Simulation summary

Crystal & Symmetry & System & Functional & Remark & Result & measured \\
\hline
Fe2Co2Ni (110) surface & I4mm, #107 & 3.5 Å film & GGA-PBEsol & - & WF 4.69 eV & - \\
Cu2In2Sb & C2/m, #12 & Li_Cu center, 1 in 12 & HISS & - & DOS within ~0.4 eV of EF 0.273 states/eV per atom & - \\
HfGeO4 & Cmmm & neutral O vacancy (next to 1 Ge and 2 Hf), 24-atom cell, from the pure elements & r2SCAN meta-GGA & - & energy of formation 5.65 eV & - \\
ZrAu2Ga (110) surface & Fm-3m, #225 & 4.6 Å film & PBEsol+SOC & - & DOS within ~0.2 eV of EF 0.777 states/eV per atom & - \\
KNa2PO3S & Cm, #8 & neutral Va_O center (site 2 of 2), 32-atom cell, from the pure elements & HSE06 hybrid DFT & - & energy of formation 4.75 eV & - \\
Co2NiB & C2, #5 & Cu_Ni center, 1 in 8 & PET-OMat-S (machine-learned potential) & - & substitution energy 0.52 eV & - \\
Ir2Co & - & film, in (110) orientation,, about 9 Å thick ({100} on the underlying cubic axes), with Ni for the outermost Co & r2SCAN meta-GGA & - & calculated band gap 0.00 eV & - \\
SnGe2Te3 & Cm, #8 & Li_Ge center (site 4 of 4), 1 in 12 & HSE06 hybrid DFT & - & calculated largest energy gap near the Fermi level 0.718 eV; calculated HOMO-LUMO gap 0.000 eV & - \\
ZnTeO3 & Pnma & - & N12 & - & volume 11.9 Å^3/atom & ZnTeO3 (Pbca): volume = 14.46 Å³/atom (diffraction) \\
cubic perovskite BaMoO3 & - & Ti_Ba center, 1 in 8 & r2SCAN meta-GGA & doubtful: the cell's symmetry or starting geometry may have kept it from a lower structure & DOS within ~0.4 eV of EF 0.378 states/eV per atom; electron spin polarization in an energy window around EF 0.90 %; cell spin magnetic moment 2.047 μB; highest spin moment of any atom 1.806 μB & - \\
Cu2Al2SeTe3 & C2, #5 & - & SevenNet-l3i5 (machine-learned potential) & - & compression modulus 52 GPa & - \\
cesium hexabromouranate(IV) (Cs2UBr6) & Fm-3m, #225 & Ta_U center, 1 in 4 & HSE06 hybrid DFT & doubtful: it includes the strain energy of another functional's geometry & substitution energy 0.11 eV & - \\
D011 nickel trialuminide & - & Fe_Al center (3-fold site), 2.08% Fe & HSE03 & - & DOS within ~0.4 eV of EF 0.259 states/eV per atom; electron spin polarization in an energy window around EF 0.56 %; cell spin magnetic moment 2.862 μB; highest spin moment of any atom 2.979 μB & - \\
Y4RhNi (001) surface & C2/c, #15 & 5.0 Å film & SOGGA & - & WF 2.94 eV & - \\
Zr8ZnO9 & R3 & far pair & HSE06 hybrid DFT & doubtful: it includes the strain energy of another functional's geometry & pair association energy (negative favors association) 0.310 eV & - \\
Ta9Pd26Si & I4/mmm, #139 & - & GGA-PBEsol & - & DOS within ~0.4 eV of EF 0.402 states/eV per atom & - \\
TlCrO2Cl2 & Pmm2, #25 & - & r2SCAN meta-GGA & - & highest spin moment of any atom 2.915 μB & - \\
Ti3PN (110) surface & Cmcm, #63 & 12.1 Å film & r2SCAN meta-GGA & - & γ_surf 2.39 J/m2 & - \\
Zn4SnSi3P8 & C2, #5 & - & GGA-PBEsol & - & calculated band gap 1.19 eV & - \\
InGa3Al2N6 & C2 & (100) surface, 14.4 Å film & HISS+SOC & - & VBM depth below vacuum 6.93 eV & - \\
Mn3Co2 (001) surface & C2/c, #15 & 5.8 Å film & optPBE-vdW & doubtful & DOS within ~0.2 eV of EF 1.384 states/eV per atom; electron spin polarization in an energy window around EF -11.37 %; highest spin moment of any atom 3.186 μB & - \\
trigonal selenium & P3_121, #152 & Mo_Se center, 5.56% Mo & DFT-LDA & - & calculated HOMO-LUMO gap 0.000 eV & - \\
Mn2AuC & R-3m & (11-20) surface, 8.6 Å film & r2SCAN meta-GGA & - & magnetic moment per atom 1.61 μ_B/atom & - \\
Sc8Hf2Zr & P-1, #2 & Nb_Sc center (next to 2 Hf, 9 Sc and 1 Zr), 1 in 24 & r2SCAN meta-GGA & - & DOS within ~0.4 eV of EF 1.428 states/eV per atom & - \\
HfTa5C6 & P-3m1, #164 & Sc_Hf center, 1 in 4 & GGA-PBEsol & - & substitution energy 0.18 eV & - \\
In7GaAs6Sb2 & Pm & neutral In vacancy (site 2 of 7), 32-atom cell, from the pure elements & DFT-LDA & doubtful & energy of formation 2.32 eV & - \\
Rb2KAu3Bi2 & R-3m & neutral Au vacancy, 32-atom cell & HSE06 hybrid DFT & - & calculated HOMO-LUMO gap 0.000 eV & - \\
TiTa3O6 & R-3 & P substituting for O (4-fold site), 1 in 24 & GGA-PBEsol & - & substitution energy 5.23 eV & - \\
MgHfNi4 & F-43m, #216 & neutral Va_Mg center, 24-atom cell & DFT-LDA & - & DOS within ~0.4 eV of EF 0.781 states/eV per atom & - \\
K2Mo3As3 & P-6m2, #187 & neutral H_i center, 32-atom cell, from the pure elements & GAM & doubtful: it includes the strain energy of another functional's geometry & energy of formation -0.56 eV & - \\
BiSO3F (010) surface & P2_1/m, #11 & 14.2 Å film & HLE16 & - & electron affinity χ 4.34 eV & - \\
tin monosulfide (SnS) & I4/m, #87 & (100) face, 11.1 Å film & HISS & doubtful: it includes the strain energy of another functional's geometry & γ_surf 0.06 J/m2 & - \\